DFT results

Calculations on MgCdGa4O8 (F-43m) with DFT-PBEsol yield a shear modulus (Hill average) of 64.56 GPa, a Young's modulus (Hill average) of 172.3 GPa, an elastic constant C11 of 222.7 GPa, an elastic constant C12 of 149.1 GPa and an elastic constant C44 of 94.04 GPa.

With DFT (LDA), we obtain for 2H-CuInO<sub>2</sub> a volume of 13 Å³/atom. When CuInO2 (R-3m) is measured, the volume is 13.60 Å³/atom (diffraction).

Calculations on AlB<sub>7</sub>P<sub>8</sub> (Imm2, no. 44) (0.5 GPa) with PBE+D3(BJ) yield a density of states within about 0.4 eV of the Fermi level of 0.056 states/eV per atom.

Calculations on GeRuSe<sub>4</sub> (Cmmm, no. 65) with DFT-PBE yield a volume of 23 Å³/atom.

With DFT (LDA), we obtain for Ru<sub>7</sub>Pt (P4/mmm, no. 123) a formation energy of 0.5 eV/atom.

Calculations on In<sub>4</sub>AlP<sub>5</sub> (Imm2, no. 44) ((100) plane strained biaxially by -1.6%) with HSE06@PBE yield a calculated smallest direct gap of 1.634 eV. Experimentally, Al0.2In0.8P (P63mc) has a band gap of 1.8 eV (nanostructure, 300 K, broad cathodoluminescence peak assigned to the shell).

Calculations on a two-dimensional crystal of SnGeS<sub>2</sub>Se<sub>2</sub> (ε<sub>xx</sub> = +2%, other strain components zero, x ∥ shortest lattice vector) with HSE06@PBE yield a calculated band gap of 1.0 eV.

Calculations on GeBiGaSe<sub>4</sub> (I-4m2, no. 119) (4 GPa) with DFT-PBE yield a lattice constant a of 5.593 Å, a lattice constant c of 10.62 Å, a density of 6.674 g/cm³, a mean distance to the nearest neighbour of 2.688 Å, a shortest distance from Ga to its first shell of neighbours of 2.550 Å and a longest distance from Ga to its first shell of neighbours of 2.804 Å.

With optB88-vdW, we obtain for ZrSSe (P3m1, no. 156) an elastic constant C33 of 39.89 GPa and an elastic constant C44 of 10.39 GPa.

Calculations on orthorhombic Ba<sub>2</sub>LaCu<sub>3</sub>O<sub>7</sub> with WC (remark: doubtful) yield a density of states within about 0.4 eV of the Fermi level of 0.363 states/eV per atom.

Calculations on SbVSe<sub>4</sub> (P-6m2, no. 187) with r²SCAN+rVV10 yield a spin polarisation near the Fermi level of 25.91 % and a largest spin moment on one atom of 1.199 μB.

Calculations on cristobalite-like GeSe<sub>2</sub> (I-42d, no. 122) (-1.6% strain applied along the [100] axis) with DFT-r2SCAN (remark: doubtful: it includes the strain energy of another functional's geometry) yield an energy relative to the unstrained cell of 2.181 meV/atom.

Calculations on Ga<sub>2</sub>PAs (R3m, no. 160) (keeping the In<sub>2</sub>PAs lattice) with GFN1-xTB (tight binding) yield a shear modulus (Hill average) of 25.26 GPa, a Young's modulus (Hill average) of 58.09 GPa, an elastic constant C11 of 62.47 GPa, an elastic constant C12 of 11.80 GPa, an elastic constant C13 of 8.53 GPa and an elastic constant C33 of 66.06 GPa.

Calculations on rock-salt YSb (Fm-3m, no. 225) with DFT-r2SCAN yield a volume of 30 Å³/atom. In experiments on it, the volume is 29.28 Å³/atom (diffraction).

With DFT (LDA), we obtain for AlSb (F-43m) (remark: without LO-TO splitting) a highest zone-center phonon frequency of 317 cm-1. In the lab, AlSb (F-43m) shows a highest zone-centre phonon of 319 cm⁻¹ (infrared reststrahlen reflectivity).

With LAK, we obtain for MgZr<sub>2</sub>O<sub>5</sub> (Cmcm, no. 63) a mean electron effective mass of 1.62 m_e.

With DFT-PBEsol, we obtain for InGa2N3 (Cm) (-3% biaxial strain in the (001) plane, other dimensions held) a mean distance to the nearest neighbour of 1.935 Å, a shortest distance from In to its first shell of neighbours of 2.049 Å and a longest distance from In to its first shell of neighbours of 2.104 Å.

Calculations on Gd<sub>2</sub>O<sub>2</sub>Se (P-3m1, no. 164) (-0.75% strain applied along the [0001] axis) with SCAN yield a largest spin moment on one atom of 6.838 μB.

With DFT-PBE, we obtain for Fe<sub>3</sub>Co<sub>2</sub>Pd<sub>5</sub> (C2/m, no. 12) ((100) plane strained biaxially by +0.8%) a longest distance from Co to its first shell of neighbours of 2.717 Å and a strain normal to the (100) plane of -0.610 %.

With Vashishta (force field), we obtain for 2H-SiC (12 GPa, wurtzite starting geometry) a volume of 10 Å³/atom. In experiments on SiC (P63mc) at ambient pressure, the volume is 10.34 Å³/atom (diffraction).

Calculations on TaSbO<sub>5</sub> (I4mm, no. 107) with DFT-PBE yield a formation energy of -1.7 eV/atom.

Calculations on ZnAl<sub>2</sub> (P-3m1, no. 164) with PET-OMAD-S (machine-learned potential) yield a volume of 16 Å³/atom.

Calculations on B2 AlPd (Pm-3m) with DFT-PBEsol yield a lattice constant a of 3.043 Å, a density of 7.864 g/cm³, a mean distance to the nearest neighbour of 2.635 Å, a shortest distance from Pd to its first shell of neighbours of 2.635 Å and a longest distance from Pd to its first shell of neighbours of 2.635 Å. Experimentally, it has a = 3.036 Å (CsCl type, high-temperature form) and a density of 7.812 g/cm³ (cubic, phase stable above 1128 K, X-ray).

Calculations on rock-salt CaO (Fm-3m) (at 8 GPa) with rigid-ion Morse (force field) yield a volume of 13 Å³/atom. As measured, CaO (Fm-3m) at ambient pressure has a volume of 13.95 Å³/atom (298 K, diffraction).